First-principles data

Q: What does HISS give for PdCo3SiGe3 [Cm, monoclinic] ((100) biaxial strain, ε = -2.4%)?
A: The V/N is 12.8 Å³/atom.

Task: estimate the r2SCAN meta-GGA result for NbW [Amm2, orthorhombic] ([001] axis strained uniaxially by +1.6%).
Answer: V/N 16.9 Å³/atom

Task: estimate the r2SCAN meta-GGA result for Si2CSn [Pmm2, orthorhombic] (pressurized to 3 GPa).
Answer: V/N 16.4 Å³/atom

Task: estimate the SevenNet-0 (machine-learned potential) result for rutile VO2 [P42/mnm] (remark: doubtful: it relaxed to a cell whose proportions differ from the given one's by over 8%).
Answer: V/N 10.3 Å³/atom
Measurements on it find a volume of 9.77 Å³/atom (diffraction).

Task: estimate the PET-OMAD-S (machine-learned potential) result for ordered In0.5Al0.5Se [I-42d, tetragonal] (pressurized to 1 GPa).
Answer: V/N 25.6 Å³/atom

Q: What does DFT-LDA give for KAgCl3 [R-3c, rhombohedral] ((0001) biaxial strain, ε = +0.8%)?
A: The V/N is 23.5 Å³/atom.

Q: What does r²SCAN+rVV10 give for La2Ni2O7 [Fd-3m, cubic]?
A: The V/N is 12.0 Å³/atom.

Task: estimate the MACE-MPA-0 (machine-learned potential) result for SrV2MoO8 [C2/m, monoclinic].
Answer: V/N 15.8 Å³/atom

Task: estimate the SG4 result for Ag3PSe4 [P-43m, cubic].
Answer: V/N 24.3 Å³/atom

Q: What does DFT (PBEsol) give for ordered Ta1.5Nb1.5W [Imm2, orthorhombic]?
A: The V/N is 17.0 Å³/atom.

Task: estimate the DFT (PBEsol) result for SrNiPdInSi [Pma2].
Answer: V/N 19.0 Å³/atom

Q: What does PET-OMAD-S (machine-learned potential) give for C16 Al2Cu?
A: The V/N is 14.5 Å³/atom.
When it is measured, the volume is 14.96 Å³/atom (diffraction).

Q: What does PET-OMat-S (machine-learned potential) give for AgInGa5 [P4/mmm] (+1.2% biaxial strain in the (110) plane) (remark: doubtful: it relaxed to a cell whose proportions differ from the given one's by over 8%)?
A: The V/N is 21.3 Å³/atom.

Q: What does DFT (PBEsol) give for PbTiS3 [Pm-3m, cubic]?
A: The V/N is 20.8 Å³/atom.

Q: What does PBE+U give for Co5TlF12 [Cmmm, orthorhombic]?
A: The V/N is 13.2 Å³/atom.

Task: estimate the SevenNet-l3i5 (machine-learned potential) result for NiAs-type VS.
Answer: V/N 13.3 Å³/atom
Measurements on it find a volume of 14.21 Å³/atom (diffraction).